AgNi [P4/mmm] (+2.4% strain applied along the [001] axis) was studied in DFT-PBEsol, where its average volume per atom equals 14 Å³ per atom.

Within PBE+U, AgCuCr3O7 [Fmmm] is found to have an average volume per atom of 11 Å³ per atom.

Within MACE-MPA-0 (machine-learned potential), Fe2Co3Ni [P3m1] (+1.5% equibiaxial strain in (11-20)) is found to have an average volume per atom of 12 Å³ per atom.

Within DFT-PBEsol, ZrP2 [Pnma] (-1% uniaxial strain along [010]) is found to have an average volume per atom of 16 Å³ per atom. In the lab, unstrained ZrP2 (Pnma) shows a volume of 16.69 Å³/atom (diffraction).

monoclinic gallia (+1% equibiaxial strain in (100)) was studied in DFT-PBEsol, where its average volume per atom equals 11 Å³ per atom. In experiments on unstrained Ga2O3 (C2/m), the volume is 10.44 Å³/atom (273 K, diffraction).

Within EAM (force field), L10 NiFe [P4/mmm] (+0.75% equibiaxial strain in (001)) is found to have an average volume per atom of 11 Å³ per atom. In the lab, unstrained NiFe (P4/mmm) shows a volume of 11.49 Å³/atom (diffraction).

6H-SiC [P63mc] (+1% uniaxial strain along [11-20]) was studied in DFT-PBE, where its average volume per atom equals 11 Å³ per atom. Experiment gives unstrained SiC (6-layer polytype, P63mc) a volume of 10.36 Å³/atom (diffraction).

Within PET-OMat-S+D3(BJ) (machine-learned potential), In5Al2PAs6 [Imm2] is found to have an average volume per atom of 26 Å³ per atom.

Within PET-OMAD-S (machine-learned potential), Nb2AsP [Imm2] (-1.5% biaxial strain in the (001) plane) is found to have an average volume per atom of 16 Å³ per atom.

Within DFT-PBEsol, SrCu2As2 [P-3m1] is found to have an average volume per atom of 20 Å³ per atom.

Ru2PtNiSi4 [Pm] was studied in DFT-PBE, where its average volume per atom equals 14 Å³ per atom.

ordered Ge0.25Si0.75C [R3m] was studied in PET-OMAD-S (machine-learned potential), where its average volume per atom equals 11 Å³ per atom.

Within DFT-PBE, β-tin(IV) nitride [P63/m] (remark: doubtful) is found to have an average volume per atom of 17 Å³ per atom.

Within MACE-MPA-0+D3(BJ) (machine-learned potential), zinc-blende cadmium telluride (+1% strain applied along the [111] axis) is found to have an average volume per atom of 35 Å³ per atom. Experimentally, unstrained CdTe (F-43m) has a volume of 34.01 Å³/atom (diffraction).

Within DFT-PBE, ordered FeW0.5Mo0.5O4 [P2] (+0.8% equibiaxial strain in (010)) is found to have an average volume per atom of 11 Å³ per atom.

Within MACE-MPA-0 (machine-learned potential), Si5CGe4 [R3m] (-1% strain applied along the [0001] axis) is found to have an average volume per atom of 19 Å³ per atom.

Within MS2, ordered Sc0.5Al0.5N [Pmmn] is found to have an average volume per atom of 10 Å³ per atom.

Within DFT (r2SCAN), MgSnGe2Sb4 [Cm] is found to have an average volume per atom of 27 Å³ per atom.

MoPtNi [Imm2] was studied in DFT-PBEsol, where its average volume per atom equals 13 Å³ per atom.

Within DFT-PBEsol, KLaSn2O6 [P4/mmm] is found to have an average volume per atom of 13 Å³ per atom.

Within DFT (r2SCAN), CaF2-type nickel disilicide is found to have an average volume per atom of 13 Å³ per atom. In the lab, NiSi2 (Fm-3m) shows a volume of 13.17 Å³/atom (diffraction).

Ga2Al2B3As7 [I-4m2] (+1.2% uniaxial strain along [100]) was studied in PET-MAD-S 1.6 (machine-learned potential), where its average volume per atom equals 19 Å³ per atom.

B20 nickel monosilicide [P213] (+1% strain applied along the [001] axis) was studied in DFT-PBEsol, where its average volume per atom equals 11 Å³ per atom. As measured, unstrained NiSi (Pnma) has a volume of 12.09 Å³/atom (diffraction).

Within DFT (LDA), MnPtTe2 [P-3m1] is found to have an average volume per atom of 20 Å³ per atom.

Bi3Te2Se [P3m1] was studied in DFT (LDA), where its average volume per atom equals 31 Å³ per atom.

ordered AgGaSe0.5S1.5 [P1] (ordered P1 structure with 50% unlike-atom pairs) was studied in MACE-MPA-0 (machine-learned potential), where its average volume per atom equals 24 Å³ per atom.

stannous oxide [Pmn21] was studied in rev-vdW-DF2, where its average volume per atom equals 19 Å³ per atom. Measurements on SnO (P4/nmm) find a volume of 17.46 Å³/atom (diffraction).

ordered InP0.875As0.125 [Cm] was studied in DFT-PBEsol, where its average volume per atom equals 26 Å³ per atom.

Within DFT-PBE, TiNbSe4 [Cmmm] is found to have an average volume per atom of 24 Å³ per atom.

InLiSe [P4/mmm] was studied in WC, where its average volume per atom equals 25 Å³ per atom.

Within DFT-PBEsol, cubic perovskite strontium stannate (P = 7.5 GPa) is found to have an average volume per atom of 13 Å³ per atom. As measured, SrSnO3 (Pnma) at ambient pressure has a volume of 13.13 Å³/atom (diffraction).

NiGa2Se4 [I-42m] (+1% biaxial strain in the (001) plane) was studied in SevenNet-0 (machine-learned potential), where its average volume per atom equals 24 Å³ per atom.